- B3Fe2W (space group C2/m): SevenNet-l3i5 (machine-learned potential) lowest q = 0 optical phonon frequency ν_opt (minus sign if imaginary) 126.6 cm^-1
- CoNiSi4 (space group P4/mmm), -2.25% uniaxial strain along [100]: DFT (PBE) atomic volume 13 A^3/atom
- Al10TaW (space group P312): DFT (r2SCAN) enthalpy of formation -0.2 eV atom⁻¹
- InTe (space group P63/mmc), uniaxial [11-20] strain of +1.6%: PBE+D3(BJ) (remark: without LO-TO splitting) ω_max(Γ) 201 cm^-1
- Au3Cu3Sn2 (space group Amm2), sheared by +4.5% between the [010] and [100] axes: DFT (PBEsol) average nearest-neighbor distance 2.653 Å, shortest Sn nearest-neighbour distance 2.719 Å, first-shell Sn bond distance (max.) 3.089 Å
- α-Sn (space group Fd-3m): DFT (PBEsol) lattice parameter a 6.523 Å, density 5.683 g/cm^3, average nearest-neighbor distance 2.824 Å, minimum pair distance r_min around Sn sites 2.824 Å [lab value: a = 6.489 Å (diamond structure), density 5769 kg/m³, or 5.769 g/cm³ (α, 293 K)]
- CNTiW (space group R3m): AM05 atomic volume 10 A^3/atom
- Co3Gd2Si5 (space group Ibam): PBE+U atomic volume 15 A^3/atom
- AlHf (space group P4/mmm), using the TiAl cell parameters: vdW-DF-cx near-Fermi-level density of states (DOS, window half-width ≈ 0.2 eV) 0.675 states/eV per atom, Fermi velocity averaged over the Fermi surface 5.654 10⁵ m/s
- MgO4SiZn (space group I212121): DFT (PBEsol) lattice parameter a 6.514 Å, unit-cell edge length b 6.830 Å, unit cell dimension c 7.132 Å, density 3.804 g/cm^3, average nearest-neighbor distance 1.739 Å, shortest Si nearest-neighbour distance 1.644 Å
- CdPbSSe (space group R3m), under uniaxial strain of +2% in the [0001] direction, other dimensions fixed: revTPSS strain energy 2.596 meV atom⁻¹, stress along the uniaxial loading direction (positive for tension) 1.710 GPa
- CdSb4Zn5 (space group P-42m): revTPSS (remark: doubtful) near-Fermi-level density of states (DOS, window half-width ≈ 0.2 eV) 0.260 states/eV per atom